Calculated properties

Crystal & Space group & Functional & C$_{33}$ [GPa] & C$_{44}$ [GPa] & C$_{66}$ [GPa] & lab value \\
\hline
antifluorite dimagnesium plumbide & - & HSE06+D3 & 87.7 & 39.7 & 39.7 & C44 30.9 GPa \\
Yb2Ti2O7 & Fd-3m & PBE+D3 & 323 & 91.8 & 91.8 & - \\
ZrB12 & Fm-3m & PBE0 & 438 & 271 & 271 & C44 265 GPa (low-temperature measurement) \\
hexagonal Er (elemental erbium) & P6$_{3}$/mmc & PBE & 88.8 & 28.8 & 29.3 & C33 85.54 GPa (hexagonal, single crystal, 298 K), C44 27.53 GPa (hcp, 300 K) \\
TiOCl & Pmmn & r2SCAN+rVV10 & 33.6 & 13.1 & 50.3 & - \\
alpha-zirconium tungstate & - & PBE & 140 & 27.3 & 27.3 & C44 27.4 GPa (alpha, cubic, 300 K, resonant ultrasound) \\
zirconium tin carbide MAX phase & - & HSEsol & 256 & 105 & 94.5 & - \\
magnesite (MgCO3) & R-3c & vdW-DF-cx & 146 & 55.3 & 89.7 & C33 157 GPa (Brillouin scattering), C44 54.8 GPa (ultrasonic), C66 93 GPa (Brillouin scattering) \\